Computed values

formula	symmetry	system	theory	calculated band gap [eV]	measured
tetragonal Cd2SSe(110)	I4_1/amd, no. 141	7.8 Å film	HISS	1.34	-
cubic LaYAgAl(110)	F-43m, no. 216	7.8 Å film	MS-PBEl	0.00	-
tetragonal Ru2NiCuAl4(100)	I4mm, no. 107	8.0 Å film	hybrid DFT (HSE06)	0.00	-
monoclinic Fe2Pt2PdMn3	C2/m, no. 12	-	hybrid DFT (HSE06)	0.00	-
monoclinic InGa2BAs4(010)	Cm, no. 8	9.8 Å film	HSE03	1.07	-
Mg6InGa5	C2/m	-	hybrid DFT (HSE06)	0.00	-
Hf3ZrN3	R3m	(11-20) surface, 8.0 Å film	hybrid DFT (HSE06)	0.00	-
monoclinic Ta2PtGe2	C2/m, no. 12	-	hybrid DFT (HSE06)	0.00	-
orthorhombic Sc2Pt5Zn(100)	Pbam, no. 55	5.6 Å film	hybrid DFT (HSE06)	0.00	-
tetragonal La4YSe5(110)	I4/mmm, no. 139	8.9 Å film	vdW-DF2	0.00	-
tetragonal ZrTi4(110)	I4/m, no. 87	13.9 Å film	optB88-vdW	0.00	-
L12-ordered AgCu3(111)	-	8.6 Å film	hybrid DFT (HSE06)	0.00	-
rock salt CdS	Fm-3m, no. 225	-	DFT (r2SCAN)	0.73	CdS (phase not stated): band gap 2.4 eV (direct, bulk)
orthorhombic TiNb3Co4Cu2	Amm2, no. 38	-	hybrid DFT (HSE06)	0.00	-
cubic KSbF6(001)	Fm-3m, no. 225	4.5 Å film	DFT (r2SCAN)	6.34	-
tetragonal MoNiAu2	P4mm, no. 99	-	HSE12	0.00	-
monoclinic Sc2Mn2Ga2C(100)	C2/m, no. 12	4.3 Å film	r2SCAN+rVV10	0.00	-
CaSn2	-	(10-10)-oriented film, about 12 Å thick	hybrid DFT (HSE06)	0.00	-
orthorhombic IrGe	Pnma, no. 62	-	r2SCAN-L	0.00	band gap 0 eV (a metal, no gap)
monoclinic NbV6Mo2(100)	C2/m, no. 12	9.1 Å film	hybrid DFT (HSE06)	0.00	-
hexagonal InSn3	P6_3/mmc, no. 194	-	DFT (r2SCAN)	0.00	-
trigonal MnSeF	P3m1, no. 156	2D slab, 3 layers	DFT (r2SCAN)	0.00	-
orthorhombic TiTaNbMo6(010)	Fmm2, no. 42	13.3 Å film	hybrid DFT (HSE06)	0.00	-
trigonal Rb2HfF6(11-20)	P-3m1, no. 164	9.1 Å film	hybrid DFT (HSE06)	7.95	-
tetragonal Ru4Rh5(100)	I4/mmm, no. 139	8.0 Å film	r2SCAN+rVV10	0.00	-
cubic YScAgCu(110)	F-43m, no. 216	9.7 Å film	DFT (r2SCAN)	0.00	-
monoclinic Sr3Al2As4	C2/c, no. 15	-	DFT (PBEsol)	1.08	-
rhombohedral Ta3Mo4(0001)	R-3m, no. 166	6.5 Å film	HISS	0.00	-
ScGaN2	Cm	-	hybrid DFT (HSE06)	3.01	-
RhPtPd2Ga2	Pmc21	(110) surface, 10.8 Å film	SG4	0.00	-
orthorhombic Ba2PbF6(001)	Immm, no. 71	12.8 Å film	hybrid DFT (HSE06)	5.76	-
TaNi3	-	(0001)-oriented film, about 13 Å thick, with Co for the outermost Ni	HSE12	0.00	-